Calculations on HfPdGa (P-62c) with DFT-PBE yield a D_calc of 11.27 g/cm³, an E_hull (compound itself excluded from the hull) of -53 meV/atom, an E_coh of 4.96 eV per atom and an electronic density of states at the Fermi level N(E_F) of 0.38 per eV per atom.
Calculations on NaF2(BF4) (P-1) with DD-r2SCANH yield a computed VBM–CBM gap of 12.38 eV.
With DFT-PBE, we obtain for ScCrC2 (P63/mmc) a mean atomic volume of 10.3 Å³/atom.
With DFT (r2SCAN), we obtain for LuZr4Tl3 (I4/mcm) a highest magnetic moment on any atom of 0.48 μB, a magnetization of 0.19 T, a magnitude of the spin polarisation P at the Fermi energy of 6 % and an energy of the lowest non-ferromagnetic order relative to the ferromagnetic state of 56 meV per magnetic atom.
Calculations on Ru2SiSe4 (Fd-3m) with DFT (r2SCAN) yield a magnetic moment per atom of 0.00 Bohr magnetons per atom.
Calculations on GdCuSn (P63mc) with DFT (r2SCAN) yield an E_f of -0.63 eV per atom.
With DFT (r2SCAN), we obtain for MnPtP (Pnma) a magnetic moment per atom of 1.33 Bohr magnetons per atom.
With DFT (r2SCAN), we obtain for CaLaNiN2 (Cmcm) (treated as non-magnetic) a mean atomic volume of 17.2 Å³/atom.
Calculations on Ra2LaPaO6 (Fm-3m) with hybrid DFT (HSE06) yield a magnetic moment per atom of 0.00 Bohr magnetons per atom.
With DFT (r2SCAN), we obtain for 3R-AgFeO2 an E_f of -1.12 eV per atom.
With DFT (r2SCAN), we obtain for Ba3ZrSb2As3 (P63/mcm) a magnetic moment per atom of 0.06 Bohr magnetons per atom.
Calculations on CuVBr4 (P2/c) with r2SCAN+U+rVV10 yield a D_calc of 4.70 g/cm³.
With r2SCAN+rVV10, we obtain for MoCl4 (Cmmm) a mean atomic volume of 24.1 Å³/atom.
Calculations on Cs7Cr2F11 (I4/mmm) with r2SCAN+U yield a computed minimum direct energy gap of 1.27 eV.
With DFT (r2SCAN), we obtain for HfCoAs (Pnma) a mean atomic volume of 14.6 Å³/atom.
With DFT (r2SCAN), we obtain for CaAl2Ge2 (P-3m1) a mean atomic volume of 21.5 Å³/atom. Experimentally, it has a volume of 21.68 Å³/atom (293 K, diffraction).